Formula, Symmetry, Case, Method, Remark, Result, experiment
Sn₂SSeTe₂, #156, -, HSE06+D3(BJ), -, C33 42.67 GPa; C44 17.76 GPa; Poisson's ratio (Hill) 0.270, -
LiScRhAs, #216, in the LiScRhSb lattice, LDA+SOC, -, calculated band gap 0.00 eV, -
MgAgPdAu, #47, -, PET-OMAD-S (machine-learned potential), -, lowest q = 0 optical phonon frequency ν_opt (minus sign if imaginary) 105.3 cm⁻¹, -
Ta₅Hg, #123, -, DFT (r2SCAN), without LO-TO splitting, highest phonon wavenumber at q = 0 (without LO–TO splitting) 157 cm⁻¹, -
ScAlTa2O8, Imm2, -, DFT-PBEsol, -, E_form -3.11 eV atom⁻¹, -
MnZn3Te4, P-42m, -, PET-OMat-S+D3(BJ) (machine-learned potential), -, isotropic shear modulus μ (Hill approximation) 16.36 GPa; polycrystalline Young's modulus (Hill) 44.25 GPa; C11 62.56 GPa; C12 43.84 GPa; C13 43.78 GPa; C33 62.53 GPa, -
In₄HgSeTe₂, #10, at 1 gigapascals, DFT-PBEsol, -, atomic volume 26.7 Å³ per atom, -
Rh₃NiGa₂, #164, sheared by +1.5% between the [0001] and [112̄0] axes, PET-OMat-S (machine-learned potential), without LO-TO splitting, highest phonon wavenumber at q = 0 (without LO–TO splitting) 233 cm⁻¹, -
BiTeF, #186, -1% (0001) biaxial strain, DFT-PBEsol, -, atomic volume 26.6 Å³ per atom, -
eta-AuSn₄, #68, +1.6% (010) biaxial strain, HISS+SOC, -, calculated band gap 0.00 eV, -
LaNiZnAl, #160, -, hybrid DFT (HSE06), -, calculated band gap 0.00 eV, -
TiCuAl3, P3m1, -, DFT (r2SCAN), -, "DOS within ~0.2 eV of E_F 0.561 states/eV per atom; ħω_p (directional average) 4.662 eV; ω_p (basal plane) 3.685 eV; bare c-axis plasma frequency ω_p,c 6.168 eV; mean ρ_0 × λ over crystal directions 11.46 10⁻¹⁶ Ω m²; basal-plane ρλ 17.07 10⁻¹⁶ Ω m²", -
Ag₃Cd₂BiO₆, #12, -2% (010) biaxial strain, DFT-PBEsol, -, calculated band gap 0.00 eV, -
SrCaTiPtO₆, #82, -, DFT (r2SCAN), -, E_form -2.58 eV atom⁻¹, -
Zr₃Ag₂AuAl₃, #189, in the Zr₃Rh₂AuAl₃ lattice, rMS-RPBEl, -, DOS within ~0.2 eV of E_F 0.535 states/eV per atom, -
VTl₂F₄, #139, +0.8% (001) biaxial strain, DFT (r2SCAN), -, atomic volume 17.2 Å³ per atom, -
WNb, P42/mmc, on the lattice of WMo, DFT (LDA), -, DOS within ~0.2 eV of E_F 0.909 states/eV per atom, -
ceria (CeO2), Fm-3m, +1% biaxial strain in the (111) plane, LAK, -, ΔE vs. the undeformed cell 1.433 meV atom⁻¹; avg. in-plane stress (+ = tension) 1.977 GPa, -
TaNb₂SiC₄, #156, at 4.5 gigapascals, HSE12s, -, calculated band gap 0.00 eV, -
Ir₂CoNiGe₈, #139, -, PET-OMat-S (machine-learned potential), -, atomic volume 16.6 Å³ per atom, -
LiO, #187, -, DFT-PBEsol, without LO-TO splitting, highest phonon wavenumber at q = 0 (without LO–TO splitting) 839 cm⁻¹, "LiO (P63/mmc): highest zone-centre phonon 790 cm⁻¹ (powder, Raman)"
zinc-blende GaSb, -, at 2 gigapascals, DFT-PBEsol, -, atomic volume 27.5 Å³ per atom, -
BaP₃, #12, +1% (100) biaxial strain, DFT (r2SCAN), -, ΔE vs. the undeformed cell 1.258 meV atom⁻¹; avg. in-plane stress (+ = tension) 0.864 GPa, -
hcp Ir, P63/mmc, -, hybrid DFT (HSE06), -, lowest q = 0 optical phonon frequency ν_opt (minus sign if imaginary) 125.8 cm⁻¹, -